Simulation summary

formula  space group  case  theory  remark  result  expt.
Li2CuSb  F-43m, No. 216  -  HSE06  -  magnetic moment 0.00 μ_B/atom  -
Ca3V2O8  Fddd  (100) surface  r²SCAN  -  valence band maximum below the vacuum level 5.06 eV  -
BiMg3I3  I4132, No. 214  -  r2SCAN+rVV10  -  calculated E_g (direct) 2.13 eV  -
Zr6Sn3C4(0001) slab  P63/mmc, No. 194  -  r²SCAN  -  work function Φ 5.15 eV  -
AlSiCN  P3m1, No. 156  -  r2SCAN+rVV10  -  modulus of rigidity 159 GPa; E-modulus 385 GPa  -
CsPrMgTe3  Cmcm, No. 63  -  r2SCAN+rVV10  -  ρ 4.81 g/cm^3; ΔE vs. competing phases 2 meV per atom  -
ScHfRe3Al(10-12) slab  P63mc, No. 186  -  PBEsol  -  E_surf 2.77 J/m²  -
Sc3AlO6(11-23) slab  R-3, No. 148  -  r²SCAN  -  r²SCAN adsorption energy E_ads of molecularly adsorbed H2 -0.21 eV  -
ZrNbC2  Fd-3m, No. 227  -  r²SCAN  -  modulus of rigidity 199 GPa; E-modulus 480 GPa  Zr0.5Nb0.5C (alloy, Fm-3m): Young's modulus = 451 GPa (before irradiation)
Y2CoIn  Cmcm, No. 63  -  r²SCAN  -  ρ 6.06 g/cm^3; ΔE vs. competing phases 60 meV per atom; energy of cohesion 4.20 eV atom⁻¹; D(E_F) 0.45 per eV per atom  -
β-nickel(II) hydroxide  -  -  r2SCAN+U+rVV10  -  ΔH_f -1.16 eV atom⁻¹  formation enthalpy = -129.1 kcal/mol, or -1.12 eV/atom (298 K, EMF and calorimetry)
Zn2OH(OH)  Pmn21, No. 31  -  r²SCAN  -  compression modulus 84 GPa  -
Ba2Zr2TiO8(010) slab  Cm, No. 8  -  r²SCAN  -  valence band maximum below the vacuum level 5.02 eV  -
Li2Ni4O5  P-3m1  (0001) surface, against: water  r2SCAN+U+rVV10  -  ionisation potential from a semi-local functional 2.98 eV; CBM depth below vacuum (semi-local functional) -0.68 eV  -
La16AgBiIn14O48  P-1  -  r2SCANh  -  ρ 7.23 g/cm^3  -
Cs4AsF3(111) slab  Cmcm, No. 63  -  r2SCAN+rVV10  -  E_surf 0.12 J/m²  -
BaDyAgSe3  Cmcm, No. 63  -  r²SCAN  -  ΔH_f -1.81 eV atom⁻¹  -
Ti4In2C3  P-3m1, No. 164  -  r²SCAN  -  ΔH_f -0.77 eV atom⁻¹  -
Hf3AsN3  P42/mnm, No. 136  -  r²SCAN  -  ρ 10.25 g/cm^3; ΔE vs. competing phases 103 meV per atom; energy of cohesion 6.79 eV atom⁻¹  -
Ti5AlGeSi8(001) slab  I41/a, No. 88  -  r²SCAN  -  r²SCAN adsorption energy E_ads of molecularly adsorbed N2 -0.42 eV  -
Cu3Au-type MnPt3(111) slab  -  -  r²SCAN  -  work function Φ 5.14 eV  -
CoRh3(30-31) slab  P63/mmc, No. 194  -  r²SCAN  -  work function Φ 4.89 eV  -
Ba2Pd  P-3m1  -  r²SCAN  -  magnetic moment 0.00 μ_B/atom  -
mercury indium selenide  Fd-3m, No. 227  -  HSE06  -  calculated E_g (direct) 0.64 eV; calculated band gap in the presence of spin-orbit coupling 0.34 eV  HgIn2Se4 (I-4): band gap = 1.45 eV
MgCdZnTeO6  Pna21, No. 33  -  r2SCAN+rVV10  -  modulus of rigidity 49 GPa; E-modulus 132 GPa  -
Fe8Ga(110) slab  I4/mmm, No. 139  -  r²SCAN  on the Fe side of (110), next to Fe  E_a(N2* dissociation, r2SCAN) 1.40 eV; kinetic barrier to dissociative adsorption of N2 gas with the r2SCAN meta-GGA 0.30 eV; r2SCAN dissociative adsorption energy of N2 (adjacent fragments) -2.26 eV; r²SCAN transition state energy for dissociative chemisorption of N2 0.30 eV  -
BeMo2O4(121) slab  Pnma, No. 62  -  r2SCAN+U  -  E_surf 1.79 J/m²  -
NaSr5Ir4O18  P1, No. 1  -  r²SCAN  -  magnetic moment 0.00 μ_B/atom  -
Ni4Al3Ge  Im-3m  (211) surface, no spin  r²SCAN  -  E_surf 1.65 J/m²  -
thortveitite-type Ca2As2O7  C2/m  -  r²SCAN  -  average surface energy of the equilibrium crystal shape 0.74 J/m²; percentage of total facet area from the dominant form in the equilibrium morphology 41 %; flatness of the crystal's equilibrium form 1.1; elongation of the equilibrium crystal shape 1.08; equilibrium crystal shape (ECS) sphericity Ψ 0.92; formation energy of a 5 nm nanoparticle -2.182 eV atom⁻¹  -
CoGe4As2  P-3m1, No. 164  -  r²SCAN  -  ΔH_f 0.14 eV atom⁻¹  -
Cu2ZnGeTe2S2(110) slab  P1, No. 1  -  r2SCAN+rVV10  may be polar  E_surf 0.59 J/m²  -